Computed values

Q: What does CHGNet 0.3.0 (machine-learned potential) give for CdZnTe2 in P3m1 (+1.5% biaxial strain in the (0001) plane, other dimensions held)?
A: The lowest optical phonon at the zone centre (negative if imaginary) is 14.91 cm⁻¹.

Q: What does GGA-PBEsol give for TiSi$_{2}$O$_{6}$ in No. 21?
A: The hole mass (harmonic mean over directions) is 2.142 m_e.

Task: estimate the non-SCC DFTB (tight binding) result for silica (SiO$_{2}$) in No. 33 (under uniaxial strain of -0.8% in the [001] direction).
Answer: volume 14 Å³/atom
In the lab, unstrained SiO2 (P3221) shows a volume of 12.58 Å³/atom (298 K, diffraction).

Task: estimate the MACE-MPA-0 (machine-learned potential) result for rutile-type palladium(II) fluoride in No. 136.
Answer: volume 15 Å³/atom
As measured, it has a volume of 13.87 Å³/atom (diffraction).

Q: What does PBE+D3(BJ) give for hexagonal H$_{2}$CdO$_{2}$ ((0001)-plane biaxial strain: -1.6%)?
A: The lowest optical phonon at the zone centre (negative if imaginary) is 239.4 cm⁻¹, the mean electronic relative permittivity is 3.514, the long-wavelength refractive index (mean over directions) is 1.875 and the birefringence (extraordinary less ordinary index) is -0.185.
Measurements on unstrained H2CdO2 (P-3m1) find a refractive index of 1.802 (at 589 nm, in the basal plane).

Task: estimate the MACE-MPA-0 (machine-learned potential) result for BaSrIrO$_{4}$ in No. 107 (under uniaxial strain of -3% in the [100] direction).
Answer: volume 15 Å³/atom

Q: What does GGA-PBEsol give for Sr$_{2}$ZrTiO$_{6}$ in No. 25?
A: The volume is 13 Å³/atom.

Q: What does RPBE give for silicon carbide (SiC) in No. 166?
A: The calculated smallest direct gap is 1.811 eV.
When SiC (cubic, F-43m) is measured, the smallest direct gap is 6.0 eV (300 K).